Computed values

Formula & Symmetry & System & observed & Method & Volume [Å³ per atom] \\
\hline
Zn$_{2}$AgMg & Cmmm & - & - & r2SCAN+D4 & 16.2 \\
Al$_{5}$P$_{2}$AsN$_{2}$ & I$\bar{4}$m2 & at 3 GPa & - & DFT (LDA) & 15.3 \\
tetraindium tritelluride & R$\bar{3}$m & - & In4Te3 (Pnnm): volume = 31.62 Å³/atom (diffraction) & DFT-r2SCAN & 30.7 \\
AgNb$_{2}$C & R$\bar{3}$m & - & - & SevenNet-0 (machine-learned potential) & 15.9 \\